Calculated properties

crystal  symmetry  case  functional  remark  result  experiment
Ti₂HfPb₃O₉  P4/mmm  -  PBE  -  lowest optical phonon frequency at Γ (imaginary shown as negative) -229.0 cm-1  -
TiN  -  +1.5% biaxial strain in the (001) plane  GFN1-xTB (tight binding)  -  atomic volume 9 Å³ per atom  unstrained TiN (Fm-3m): volume 9.51 Å³/atom (diffraction)
ThCs₂F₆  P6̄2m  -  SevenNet-0 (machine-learned potential)  -  lowest optical phonon frequency at Γ (imaginary shown as negative) 29.48 cm-1  -
Zn₂Sc₂CP₂  P6̄m2  -  PBE  -  atomic volume 17 Å³ per atom  -
MgHfTa2  Pmm2  at 8 GPa  LDA  -  DOS within ~0.2 eV of EF 0.921 states/eV per atom  -
CaYGaO4  I4mm  -  PBEsol  -  conduction-band effective mass 0.62 m_0  -
Ba2OCl2  Cmmm  -  PBE  without LO-TO splitting  top zone-centre optical mode 371 cm-1  -
Cd₂AsBr  -  free-standing 2D crystal, +0.8% uniaxial strain in its plane, at right angles to a shortest lattice vector  PBEsol  -  work function Φ 4.7 eV  -
Al₂LaB  P6₂22  -  PBEsol  -  DOS within ~0.4 eV of EF 0.480 states/eV per atom  -
CrMnO4  Cmmm  -  LAK  doubtful: it includes the strain energy of another functional's geometry  formation energy -2.2 eV per atom  -
AlSr₃As₃  Cmce  -  LAK  -  computed electronic band gap 1.5 eV  -
TiSiO₄  Cc  -  rigid-ion Morse (force field)  -  isotropic shear modulus μ (Hill approximation) 34.41 GPa; VRH Young's modulus 93.38 GPa; highest Γ-point phonon frequency of the simulation cell 1058 cm-1; ν_VRH 0.357; polycrystalline longitudinal sound velocity 8.934 km s⁻¹; transverse wave speed cT in a polycrystalline solid 4.217 km s⁻¹  -